When orthorhombic magnesium cadmium fluoride MgCdF4(100) surface [Cmmm, #65] (thickness t = 13.9 Å) is calculated with DFT-PBEsol, the calculated minimum direct energy gap is 3.073 eV.
As measured, LiNiO2 (R-3m) has a formation enthalpy of -593.2 kJ/mol (powder, 298 K, high-temperature oxide melt drop solution calorimetry). We ran DFT (LDA) on monoclinic lithium nickel oxide LiNiO2 [C2/m, #12] (remark: doubtful: it includes the strain energy of another functional's geometry) and found that its enthalpy of formation is -1.6 eV atom⁻¹.
When rhombohedral scandium indium nitride ScInN2 [R-3m, #166] is calculated with PET-OMAD-S (machine-learned potential), the lowest optical phonon frequency at Γ (imaginary shown as negative) is 145.9 cm-1.
In the lab, Si0.5Ge0.5 (alloy, amorphous) shows an optical gap of 1.45 eV (film, hydrogenated a-Si,Ge:H, about 50 at.% Ge, glow discharge, Tauc plot). We ran HSEsol on a neutral Ge-on-Si antisite in SiGe [P-3m1] (36-atom cell) and found that its calculated max. energy gap near EF is 0.769 eV and its calculated HOMO-LUMO gap is 0.769 eV.
When a free-standing 2D crystal of 3R-MoSSe (1-layer-thick film) is calculated with DFT-r2SCAN (remark: doubtful), the IP is 5.5 eV.
In experiments on InSe (layered, R3m), the electron affinity is 4.45 eV (few layers). We ran MS2 on a free-standing 2D crystal of gamma-InSe [R3m, #160] (2-layer) and found that its E_vac − E_CBM is 4.4 eV.
When Ta2V [Fmmm] is calculated with DFT-PBEsol, the length of lattice vector a is 3.213 Å, the b lattice parameter is 4.579 Å, the c-axis length is 13.27 Å, the mass density is 14.04 g/cm³, the average nearest-neighbour interatomic distance is 2.658 Å and the minimum atomic pair distance r_min is 2.658 Å.
We ran MACE-MPA-0 (machine-learned potential) on the (010) surface of VW2Si6 [C2/m] (6.7 Å film) and found that its surface energy γ is 1.9 J/m^2.